crystal, space group, system, experiment, method, cell volume per atom [Å³/atom]
B31 NiSi, -, -, volume = 12.10 Å³/atom (diffraction), AM05, 11.7
Ta2CN, P4/nmm, (100) in-plane biaxial strain of +3%, -, SevenNet-0 (machine-learned potential), 11.4
CuAlCl4, P2/m, "ε_[100] = +2.4%, uniaxial", "unstrained CuAlCl4 (Pna21): volume = 25.06 Å³/atom (293 K, diffraction)", PBE+D4, 21.2
beta-Si3N4, P6_3/m, "P = 4 GPa, initial space group P63/m", "Si3N4 (P63/m) at ambient pressure: volume = 10.39 Å³/atom (200 K, diffraction)", PBE+D3, 10.5